{"compound": "antimony phosphide", "space_group": "P-3m1", "method": "optB88-vdW", "volume per atom [Å³ per atom]": 29}
{"compound": "Mg2BeHg3Te6", "space_group": "P3m1", "method": "PBEsol", "remark": "without LO-TO splitting", "ω_max(Γ) [cm-1]": 456}
{"compound": "hafnium vanadium selenide (HfV4Se10)", "space_group": "P-3m1", "method": "PBEsol", "DOS near EF (about ±0.4 eV) [states/eV per atom]": 0.648, "spin polarization near EF [%]": 58.07, "largest on-site spin moment [μ_B]": 1.409}
{"compound": "Mg5Ag intermetallic", "space_group": "R32", "system": "lattice parameters set to Mg5In values", "method": "PBEsol", "ρ(300 K) [μΩ cm]": 7}
{"compound": "strontium copper telluride (SrCu2Te2)", "space_group": "I4/mmm", "method": "r²SCAN", "volume per atom [Å³ per atom]": 24}
{"compound": "SnS2", "space_group": "Fd-3m", "method": "r²SCAN", "total (electronic + ionic) dielectric constant": 13, "experiment": "SnS2 (P-3m1): static permittivity 17.8 (in the basal plane)"}
{"compound": "GaAlB3N5", "space_group": "R3m", "system": "at 5 GPa", "method": "r²SCAN", "softest optical mode frequency at q = 0 (negative if unstable) [cm-1]": 131.2, "orientation-averaged phonon thermal conductivity at 300 K [W/(m K)]": 55.22, "lattice thermal conductivity κ⊥ (normal to c) at 300 K [W/(m K)]": 71.42, "mean phonon thermal conductivity κph at 300 K, excluding phonon-isotope scattering [W/(m K)]": 58.55}
{"compound": "sodium copper fluoride (NaCuF2)", "space_group": "R-3m", "method": "r²SCAN", "remark": "doubtful", "hole effective mass (harmonic mean over directions) [mₑ]": 7.253}
{"compound": "manganese disilicide", "space_group": "P6422", "system": "lattice parameters set to VSi2 values", "method": "PET-OMat-S (machine-learned potential)", "softest optical mode frequency at q = 0 (negative if unstable) [cm-1]": 120.2}
{"compound": "K2NaBi intermetallic", "space_group": "F-43m", "method": "LDA", "ΔEf [eV/atom]": -0.4}
{"compound": "FePt2Ni intermetallic", "space_group": "P4/mmm", "method": "r2SCAN+SOC", "DOS near EF (about ±0.2 eV) [states/eV per atom]": 0.607, "largest on-site spin moment [μ_B]": 3.433, "largest single-atom μ_orb (magnitude) [μ_B]": 0.069}
{"compound": "Rb2KPdCl2F4", "space_group": "I4/m", "method": "HSE06", "volume per atom [Å³ per atom]": 23}